Ag2SbSn (space group R-3m) by r²SCAN (remark: doubtful: it relaxed to a cell whose proportions differ from the given one's by over 8%) => lowest zone-center optical phonon frequency (negative if imaginary) 57.53 cm^-1
cubic double perovskite Ba2O6ScTa by HSE06 => computed minimum direct band gap 4.696 eV; vs experimental value: band gap 4.66 eV (powder, diffuse reflectance)
B2F8V (space group C2/m) by r2SCAN+D3(BJ) => net spin moment 0.3 Bohr magnetons per atom
AsBi2Ga5P2 (space group C2) by PBEsol (remark: without LO-TO splitting) => highest Γ-point phonon frequency 344 cm^-1
FeNiPt2 (space group P4/mmm) by r2SCAN+rVV10 => atomic volume 13 Å³/atom
ordered SrZn0.5Hg1.5Al2 (space group Amm2) by r²SCAN => mass per unit volume 6.962 g/cm^3, average nearest-neighbour interatomic distance 2.769 Å, lattice constant a 6.227 Å, b 6.168 Å, c lattice constant 11.80 Å, mean nearest-neighbour (NN) distance of zinc for a coordination number of 5 2.589 Å
FeIn2PdTi2Zn2 (space group P-4m2) by PBEsol => lowest zone-center optical phonon frequency (negative if imaginary) 24.51 cm^-1
SnGeO4 (space group P21/c) by HISS => maximum phonon frequency at Γ (simulation cell) 770.5 cm^-1, energy relative to the composition-weighted average of SnO2 and GeO2 in their Pa-3 forms -0.249 meV per atom